DFT (r2SCAN) predicts that LiY2Cu2 (P4/mbm) (at 4 gigapascals) has a lattice parameter a of 7.487 Å, a unit-cell edge length c of 3.574 Å, a volumetric mass density of 5.170 g/cm^3, a mean nearest-neighbor separation of 2.752 Å, a d_min(Li–first shell) of 2.978 Å and a distance from lithium to the furthest atom in its first coordination sphere of 3.574 Å. RPA@r2SCAN predicts that ScO2 (P42/mnm) has a ΔHf of -2.7 eV/atom. mBEEF gives Co3Ni2Si5 (P4/mmm) a N(E) within ~0.2 eV of EF of 0.322 states/eV per atom, a spin polarization around the Fermi energy of -32.19 % and a largest on-site spin moment of 0.911 μB. DFT (PBEsol) gives Mn3CuAl4 (Pmmm) (biaxially strained by -1.2% in the (001) plane) a distance from copper to the furthest atom in its first coordination sphere of 2.950 Å and a lattice strain Δd/d0 of the (001) planes of 0.633 %. MACE-MPA-0 (machine-learned potential) predicts that SiO2 (Cc) (biaxially strained by +1.5% in the (001) plane) has a mean atomic volume of 16 Å^3/atom. Experiment gives unstrained SiO2 (Cc) a volume of 14.65 Å³/atom (diffraction). PBEsol+DMFT predicts that V2MoTe6 (C2/m) (-0.75% [100] uniaxial strain) has a largest long-lived d-shell local moment in the paramagnetic state of 0.297 μB, a largest unscreened (instantaneous) d-shell local moment of 1.931 μB and a mass enhancement m*/m of 1.238. DFT (r2SCAN) gives ordered Y3RhAl2.5Ga0.5Ge2 (Amm2) a N(E) within ~0.4 eV of EF of 0.284 states/eV per atom. optB88-vdW gives TiBi (P63/mmc) (started as NiAs type) a calculated bandgap of 0.0 eV. PBEsol+DMFT predicts that B19 TiAu (at 2.5 gigapascals) has a largest long-lived d-shell local moment in the paramagnetic state of 0.480 μB, a largest unscreened (instantaneous) d-shell local moment of 1.721 μB and a mass enhancement m*/m of 1.510. WC predicts that ordered MnSe0.5Te0.5 (P3m1) (remark: not the ground state) has a magnetic moment per atom of 2.5 μB/atom. hybrid DFT (HSE06) predicts that Cu4InGaAl2S8 (Amm2) (-2% uniaxial strain along [100]) has a calculated Eg^dir of 2.010 eV. PET-OMat-S (machine-learned potential) gives Sr2IrNi (R3m) (remark: without LO-TO splitting) an ω_max(Γ) of 221 cm⁻¹. LAK gives C10H4F3NO2S (P21/c) (at 8 gigapascals) a calculated Eg^dir of 2.924 eV. vdW-DF2 gives alpha-KrF2 (at 1 gigapascals) (remark: doubtful) an orientationally averaged effective hole mass (harmonic average) of 3.648 mₑ. PET-MAD-S 1.6 (machine-learned potential) gives Sr4Sb2S (I4/mmm) a shear modulus (VRH average) of 13.52 GPa, a Hill-averaged Young's modulus of 36.15 GPa, a second-order elastic constant C11 of 91.62 GPa, a second-order elastic constant C12 of 1.33 GPa, a second-order elastic constant C13 of 14.00 GPa and a second-order elastic constant C33 of 90.17 GPa. rVV10 gives C4H6I2N2Zn (Cmcm) (at 4 gigapascals) a lowest Γ-point phonon frequency excluding acoustic modes (imaginary reported as negative) of -262.2 cm⁻¹. PET-OMat-S (machine-learned potential) predicts that ordered CdS0.8Se0.2 (I4/m) has a bulk modulus K of 70 GPa. r2SCAN+D3(BJ)-ATM gives Pd4Cu3Sn2 (C2/m) (biaxially strained by +2% in the (100) plane) (remark: doubtful) a total energy per atom referenced to zero strain of 9.246 meV atom⁻¹. DFT (r2SCAN) gives MnNi2Al (P4/mmm) a Poisson's ratio (Hill) of 0.277, an aggregate compressional wave velocity VP of 6.415 km/s, a transverse sound velocity vt of the polycrystalline aggregate of 3.561 km/s and a Debye temperature ΘD from the average sound velocity of 515.8 K. DFT-LDA gives In2BiAs (P-4m2) (on the lattice of In2BiSb) a shear modulus (VRH average) of 18.41 GPa, a Hill-averaged Young's modulus of 45.69 GPa, a second-order elastic constant C11 of 56.31 GPa, a second-order elastic constant C12 of 11.61 GPa, a second-order elastic constant C13 of 20.36 GPa and a second-order elastic constant C33 of 47.16 GPa. DFT (r2SCAN) gives TiTa3B4 (Pmm2) a mean atomic volume of 11 Å^3/atom. WC predicts that Au5Bi (P2/m) has a ΔHf of 0.1 eV/atom. rev-vdW-DF2 predicts that Sn3S2Te4 (P3m1) (+4.5% [11-20] uniaxial strain) has a lattice parameter a of 4.124 Å, a unit-cell edge length c of 17.09 Å, a volumetric mass density of 6.124 g/cm^3, a mean nearest-neighbor separation of 2.864 Å, a d_min(Te–first shell) of 2.923 Å and a distance from tellurium to the furthest atom in its first coordination sphere of 3.086 Å. SevenNet-l3i5 (machine-learned potential) gives CrRh4NiAl2 (P4/mmm) a ΔHf of -0.6 eV/atom. hybrid DFT (HSE06) gives Sr2Ti2SnO8 (C2/m) a mean atomic volume of 14 Å^3/atom. HSE12s predicts that Pd4MnNi4 (I4/mmm) has a magnetic moment per atom of 1.0 μB/atom. WC gives Nb5Cd2 (I4/mmm) a calculated bandgap of 0.0 eV. DFT (PBEsol) gives NaCl-type KH a bulk modulus K of 15 GPa. Experiment gives it a bulk modulus of 15.6 GPa (powder, high-pressure X-ray diffraction). DFT (PBEsol) predicts that SrCu2SnSb2 (P-3m1) (remark: without LO-TO splitting) has an ω_max(Γ) of 188 cm⁻¹. vdW-DF3-opt1 gives LaZr2Pb (Cmcm) a mean atomic volume of 27 Å^3/atom. AM05 predicts that Y6FeBi2 (P-62m) has a mean atomic volume of 27 Å^3/atom. MACE-MPA-0 (machine-learned potential) gives ZrTa2CrC4 (R3m) a mean atomic volume of 11 Å^3/atom.